DFT results

Cs2H2FBr3 (space group Fmm2, no. 42), in the Cs2H2FCl3 lattice | rSCAN | theoretical lowest direct bandgap: 4.696 eV
PbBi2S4 (space group R-3m, no. 166) | hybrid DFT (HSE06) | theoretical lowest direct bandgap: 1.368 eV
GeC (space group P42/mnm), on the lattice of SiC | DD-r2SCANH | theoretical lowest direct bandgap: 3.806 eV
SrCuAgGeSSe3 (space group P1, no. 1) | DFT (PBEsol) | theoretical lowest direct bandgap: 0.688 eV
Li2InAlSe2S2 (space group C2, no. 5) | hybrid DFT (HSE06) | theoretical lowest direct bandgap: 2.995 eV
Li2SnSe3 (space group Imm2, no. 44) | hybrid DFT (HSE06) | theoretical lowest direct bandgap: 1.975 eV
Hf3TiO8 (space group C2/m) | hybrid DFT (HSE06) | theoretical lowest direct bandgap: 4.237 eV
B7N5P2 (space group I-4m2, no. 119), at 10 GPa | GFN1-xTB (tight binding) | theoretical lowest direct bandgap: 3.735 eV
CsInO2 (space group R-3m) | CAM-B3LYP | theoretical lowest direct bandgap: 6.631 eV
AlClBrI (space group P21/m, no. 11) | SCAN | theoretical lowest direct bandgap: 4.173 eV
Al6PAs5 (space group C222, no. 21), under biaxial strain of -1.5% in the (001) plane | DD-r2SCANH | theoretical lowest direct bandgap: 2.311 eV
Mg2Zn3O5 (space group I4/mmm, no. 139), +3% biaxial strain parallel to (001), zero out-of-plane strain | hybrid DFT (HSE06) | theoretical lowest direct bandgap: 3.975 eV [experimental value: Zn0.6Mg0.4O (alloy, wurtzite, P63mc): optical gap = 4.35 eV (film, 298 K, direct-gap plot, excitonic edge, barrier layer, optical transmittance)]
InGaPAs (space group P3m1, no. 156) | LDA (VWN) (remark: doubtful: the gap is so narrow that the bands may be crossed or inverted) | theoretical lowest direct bandgap: 0.077 eV
Cd5S2Te3 (space group I-4m2, no. 119) | HISS | theoretical lowest direct bandgap: 1.758 eV
Cd2GeSiAs4 (space group I-4, no. 82), at 6 GPa | hybrid DFT (HSE06) | theoretical lowest direct bandgap: 1.455 eV
Ca4OS3 (space group Pmn21, no. 31), strained +1.2% in shear between [100] and [010] | DFT (LDA) | theoretical lowest direct bandgap: 2.671 eV
AlNbO4 (space group Pnc2, no. 30) | hybrid DFT (HSE06) | theoretical lowest direct bandgap: 4.889 eV
Ga5P2As3 (space group I-4m2, no. 119) | DFT (PBEsol) | theoretical lowest direct bandgap: 0.916 eV [experimental value: GaAs0.6P0.4 (alloy, F-43m): band gap = 1.91 eV (300 K)]
ferroelectric LiNbO3, +1% biaxial strain parallel to (0001), zero out-of-plane strain | hybrid DFT (HSE06) | theoretical lowest direct bandgap: 5.067 eV [experimental value: unstrained LiNbO3 (R3c): smallest direct gap = 4.3 eV (single crystal, 298 K, direct transition)]
Ba2CaSe3 (space group P-3m1) | r2SCAN0 | theoretical lowest direct bandgap: 4.183 eV
ZnV2O6 (space group C2, no. 5), under biaxial strain of +0.75% in the (100) plane | hybrid DFT (HSE06) | theoretical lowest direct bandgap: 4.192 eV [experimental value: unstrained ZnV2O6 (C2/m): smallest direct gap = 2.6 eV (powder, diffuse reflectance)]
CdPb2I6 (space group C2/m, no. 12) | HISS | theoretical lowest direct bandgap: 3.437 eV
MgCdZnO3 (space group P-3m1), -2% uniaxial strain along [0001] | r2SCAN+D4 | theoretical lowest direct bandgap: 1.834 eV
Cu2CdGeSeSTe2 (space group Cm, no. 8) | HSEsol | theoretical lowest direct bandgap: 0.597 eV